First-principles data

Compound; Space group; Case; experimental value; Theory; Remark; Result
NbW2Mo3C6; P3m1, #156; +4.5% uniaxial strain along [11-20], other dimensions held; -; DFT (r2SCAN); -; "near-Fermi-level density of states (DOS, window half-width ≈ 0.4 eV) 0.283 states/eV per atom; strain energy per atom 36.78 meV per atom; tension-positive uniaxial stress 23.88 GPa"
Ta4Mo2RuCo; R-3m, #166; -; -; MACE-MPA-0 (machine-learned potential); -; formation energy -0.27 eV per atom
YGa2BN4; P3m1, #156; -; -; PET-MAD-S 1.6 (machine-learned potential); -; formation energy -0.57 eV per atom
AlSi2Se6; C222, #21; -; -; revPBE; -; near-Fermi-level density of states (DOS, window half-width ≈ 0.2 eV) 0.675 states/eV per atom
quartz (silicon(IV) oxide); P3_221, #154; -; -; DFT-PBEsol; doubtful; mh* (harmonic average over directions) 3.308 m_0
rutile titanium(IV) oxide; -; +3% biaxial strain in the (100) plane; unstrained TiO2 (rutile, P42/mnm): smallest direct gap = 3.2 eV; PBE0; -; computed lowest direct band-gap energy E_dir 4.098 eV
rhombohedral Ba2BiTaO6; -; -; -; DFT-PBEsol; without LO-TO splitting; ω_max(Γ) 761 cm^-1
ordered Ta0.5Nb0.5S2; P-6m2, #187; -; -; rev-vdW-DF2; -; "elastic stiffness coefficient c33 58.01 GPa; elastic stiffness coefficient c44 19.16 GPa"
NaBrF; I4/mmm, #139; at 3 GPa; -; DFT (LDA); -; mh* (harmonic average over directions) 0.893 m_0
fluorite-type cobalt disilicide; Fm-3m, #225; +2.4% uniaxial strain along [111]; unstrained CoSi2 (Fm-3m): volume = 12.87 Å³/atom (diffraction); DFT-PBEsol; -; volume per atom 12.6 Å3/atom
potassium iodide; Pm-3m, #221; +2.4% biaxial strain in the (110) plane, other dimensions held; -; DFT-PBEsol; -; "mh* (harmonic average over directions) 0.823 m_0; strain energy per atom 4.126 meV per atom; average in-plane stress (tensile positive) 0.698 GPa"
body-centered cubic elemental rubidium; -; -; -; DFT-PBEsol; -; "near-Fermi-level density of states (DOS, window half-width ≈ 0.2 eV) 0.889 states/eV per atom; Fermi velocity averaged over the Fermi surface 7.293 10⁵ m/s"
LaYOsMg; F-43m; -; -; DFT-PBE; -; bulk modulus B 74 GPa
perovskite RbMnF3; Pm-3m; -1.5% biaxial strain in the (001) plane; -; DFT-PBEsol; -; volume per atom 14.8 Å3/atom
NbWTe4; -; freestanding sheet, +3% biaxial strain in its plane; -; DFT-PBE; without LO-TO splitting; ω_max(Γ) 239 cm^-1
Cs2AgAsBr6; P4/mmm, #123; -; -; PET-MAD-S 1.6 (machine-learned potential); -; volume per atom 33.1 Å3/atom
CoIrCl6; -; freestanding sheet, +1.5% biaxial strain in its plane; -; DFT-PBE; -; electron affinity χ 5.41 eV
B33 ZrNi; -; at 15 GPa; ZrNi (Cmcm) at ambient pressure: volume = 16.65 Å³/atom (diffraction); PET-OMat-S (machine-learned potential); -; volume per atom 15.3 Å3/atom
Ni3Sn-type MoRh3; -; -; -; PET-OMat-S (machine-learned potential); -; formation energy -0.27 eV per atom
Cs2LiBiBr6; P4/mmm, #123; -; -; SevenNet-0 (machine-learned potential); -; "elastic stiffness coefficient c44 4.99 GPa; Poisson's ratio νH in the Hill approximation 0.331; polycrystalline longitudinal sound velocity 2.560 km/s; transverse sound velocity vt of the polycrystalline aggregate 1.288 km/s; Debye temperature ΘD from the average sound velocity 127.4 K"
GeSi3O8; P3; -; -; PET-OMat-S (machine-learned potential); -; volume per atom 16.6 Å3/atom
Ba3SnTi2O9; P4/mmm, #123; -; -; DFT-PBE; -; computed VBM–CBM gap 1.81 eV
WMoTe4; -; sheet; -; DFT (r2SCAN); without LO-TO splitting; ω_max(Γ) 284 cm^-1
matlockite (PbFCl); -; -; volume = 20.31 Å³/atom (diffraction); SevenNet-0 (machine-learned potential); -; volume per atom 21.1 Å3/atom
Li2Be2CS; P4mm, #99; -; -; PBE+D3(BJ); -; computed lowest direct band-gap energy E_dir 2.130 eV
GaAlNP; P3m1, #156; -; -; SevenNet-0 (machine-learned potential); -; lowest Γ-point phonon frequency excluding acoustic modes (imaginary reported as negative) 110.7 cm^-1
ordered PbTe0.25Se0.75; Pm-3m, #221; -2.4% uniaxial strain along [111]; -; DFT-PBE; -; "strain energy per atom 2.691 meV per atom; tension-positive uniaxial stress -1.068 GPa"
Ge5As3; Pm-3m; -; -; WC; doubtful; near-Fermi-level density of states (DOS, window half-width ≈ 0.2 eV) 0.518 states/eV per atom
AlBNAs; P-6m2, #187; +0.5% biaxial strain in the (0001) plane; -; PBE+D3; -; computed VBM–CBM gap 0.60 eV
zirconium disulphide; Fm-3m, #225; -; ZrS2 (1T trigonal (phase I), P-3m1): highest zone-centre phonon = 332.7 cm⁻¹ (powder, Raman scattering); SevenNet-l3i5 (machine-learned potential); without LO-TO splitting; ω_max(Γ) 227 cm^-1
ordered VS1.5Se0.5; P-6m2, #187; +3% biaxial strain in the (0001) plane, other dimensions held; -; PBE+D3(BJ); -; "near-Fermi-level density of states (DOS, window half-width ≈ 0.4 eV) 0.462 states/eV per atom; spin polarization around the Fermi energy -22.65 %; largest atomic spin magnetic moment 0.848 Bohr magnetons; strain energy per atom 18.75 meV per atom; average in-plane stress (tensile positive) 5.831 GPa"
ScYAl2O6; P-3m1; at 10 GPa; -; DFT-PBE; -; volume per atom 10.8 Å3/atom